DFT results

Experiment gives In0.5Ga1.5O3 (alloy) a band gap of 4.55 eV (PLD film). We ran LDA on monoclinic ordered In0.5Ga1.5O3 in Cm, No. 8 (biaxial ε_∥ = +3.6%, (100) plane) and found that its calculated energy gap is 1.3 eV. We ran PBE+D3(BJ) on monoclinic ScSbSeTe2 in P21/m, No. 11 (biaxial ε_∥ = -1.5%, (001) plane) and found that its calculated energy gap is 0.6 eV. Experimentally, unstrained SrTiO3 (cubic perovskite, Pm-3m) has a band gap of 3.2 eV. We ran GW (G₀W₀@PBE) on cubic SrTiO3 in Pm-3m (-1% uniaxial strain along [110]) and found that its calculated energy gap is 3.3 eV. Experiment gives PdCu (Pm-3m) at ambient pressure a band gap of 0 eV (metallic, no gap). We ran PBEsol on B2 PdCu in Pm-3m (at 3 GPa) and found that its calculated energy gap is 0.0 eV.